{"formula": "SnGe3SSe3", "sg": "Pm", "xc": "LDA", "lowest Γ-point phonon frequency excluding acoustic modes (imaginary reported as negative) [1/cm]": 41.32}
{"formula": "ScSbSTe2", "sg": "R3m", "xc": "WC", "directional harmonic mean hole mass ⟨1/m_h*⟩⁻¹ [mₑ]": 0.222}
{"formula": "BiSbI6", "case": "two-dimensional (2D) nanosheet, +1% uniaxial strain along the shortest lattice vector", "xc": "LDA", "CBM depth below vacuum [eV]": 3.91}
{"formula": "cobalt monoaluminide", "sg": "R-3m", "case": "+0.75% strain applied along the [11-20] axis", "xc": "PBEsol", "N(E) within ~0.2 eV of E_F [states/eV per atom]": 0.888, "⟨v_F⟩ [10⁵ m/s]": 3.480, "spin polarization near the Fermi level [%]": -27.54, "maximum site-projected spin moment [Bohr magnetons]": 0.643, "E_strain [meV per atom]": 0.159, "stress along the uniaxial loading direction (positive for tension) [GPa]": 0.718}
{"formula": "Sn2PbSe3", "sg": "P-3m1", "case": "-1.5% strain applied along the [0001] axis", "xc": "SevenNet-l3i5 (machine-learned potential)", "volume per atom [Å³/atom]": 28.5}
{"formula": "SbFeSe3", "sg": "R3c", "xc": "LDA+U", "magnetization M [μ_B/atom]": 0.00}
{"formula": "magnesium monosulfide", "sg": "P6_3mc", "experimental value": "MgS (Fm-3m): volume 17.61 Å³/atom (diffraction)", "xc": "PBE", "volume per atom [Å³/atom]": 23.1}
{"formula": "VTaN2", "sg": "P4/mmm", "case": "under 10 GPa", "xc": "LDA", "N(E) within ~0.2 eV of E_F [states/eV per atom]": 0.705, "⟨v_F⟩ [10⁵ m/s]": 5.043}
{"formula": "NbMoN2", "sg": "I4_1/amd", "xc": "PW91", "N(E) within ~0.2 eV of E_F [states/eV per atom]": 0.597}
{"formula": "wolframite-type scandium orthotantalate", "sg": "P2/c", "xc": "PBEsol", "volume per atom [Å³/atom]": 11.6}
{"formula": "W2Se3Te", "case": "two-dimensional (2D) nanosheet", "xc": "PBEsol", "remark": "doubtful", "valence band maximum below the vacuum level [eV]": 4.84}
{"formula": "Sn9Si3O16", "sg": "C222", "case": "-1.5% (001) biaxial strain", "xc": "r2SCAN+rVV10", "remark": "doubtful", "directional harmonic mean hole mass ⟨1/m_h*⟩⁻¹ [mₑ]": 1.457}